According to r2SCAN, Nb<sub>3</sub>VO<sub>10</sub> [P2<sub>1</sub>/c] has a net magnetic moment μ of 0.00 μ_B/atom. According to r2SCAN+rVV10, the (001) facet of MgMoTeO<sub>6</sub> (magnesium telluromolybdate) [P2<sub>1</sub>2<sub>1</sub>2] has an ionization potential (IP) of 8.19 eV. According to r2SCAN, Be<sub>2</sub>TiN<sub>2</sub> [P-3m1] has a net magnetic moment μ of 0.00 μ_B/atom. According to a learned potential (on structures that it relaxed and DFT didn't), TiTa<sub>3</sub>Si<sub>2</sub> [Cmmm] (ion: Si, by: vacancy, directions: 1) has a diffusion barrier of silicon vacancies along the easiest route, computed with a machine-learning force field (MLFF) of 1.39 eV. At the r2SCAN+rVV10 level, Nb<sub>2</sub>O<sub>2</sub>F<sub>3</sub> [C2/c] (remark: the magnetic order is undecided) shows a net magnetic moment μ of 0.00 μ_B/atom. At the HSE06 level, Hg<sub>2</sub>ReO<sub>5</sub> [P2<sub>1</sub>/c] shows a calculated minimum direct band gap of 3.56 eV. According to r2SCAN+rVV10, orthorhombic potassium thioantimonate has a volume of 28.4 Å^3/atom. When it is measured, the volume is 29.12 Å³/atom (diffraction). At the GW (G0W0@r2SCAN) level, Ca5(PO4)3Br [P63/m] (start: r²SCAN) shows a calculated energy gap of 7.70 eV. According to HSE06, RbHfAsS [P4/nmm] has a calculated minimum direct band gap of 0.66 eV and a calculated SOC-corrected band gap of 0.37 eV. According to a learned potential, on a structure that the potential relaxed and DFT didn't, tetragonal AlBi₂Pd₅ [I4/mmm] has a volume after relaxation with a machine-learning interatomic potential instead of DFT of 18.99 Å^3/atom, a MLFF formation energy E<sub>form</sub> of the MLFF-optimised structure without DFT re-optimisation of -0.435 eV atom⁻¹ and a MLP-predicted formation energy with respect to competing phases for a structure relaxed by the MLP only, without DFT of 79 meV per atom. According to r2SCAN, TaIrSn [P-4m2] has a formation energy per atom of -0.50 eV atom⁻¹. At the r2SCAN level, SrMgTe<sub>2</sub> [I4/mcm] shows an ε<sub>elec</sub> from r2SCAN of 6.87. According to HSE06, RaGe4O9 [Pna21] has a calculated minimum direct band gap of 4.96 eV and a calculated SOC-corrected band gap of 4.91 eV. According to r2SCAN, from the Fermi surface, Ta<sub>3</sub>W<sub>2</sub>Ni<sub>4</sub> [I4/mmm] has a ⟨ħω_p⟩ of 3.70 eV. At the r2SCAN level, Ta2W2As [P4mm] shows an elastic shear modulus of 109 GPa and an E-modulus of 265 GPa. According to band alignment in G0W0 (on r2SCAN's bands), the (001) LiY<sub>2</sub>I<sub>3</sub> surface [I4/mmm] (against: water) has an E<sub>vac</sub> − E<sub>VBM</sub> at the G0W0 level of 4.56 eV, a depth of the G0W0 quasiparticle conduction band edge below the vacuum level of 3.31 eV, an E<sub>CBM</sub> − E(H⁺/H₂) at pH 7 (G0W0, vacuum energy scale) of 0.71 eV, a G0W0 driving force for oxygen evolution at pH 7 of -0.69 eV and a minimum band-edge margin for straddling the water redox potentials at neutral pH at the G₀W₀ level of -0.69 eV.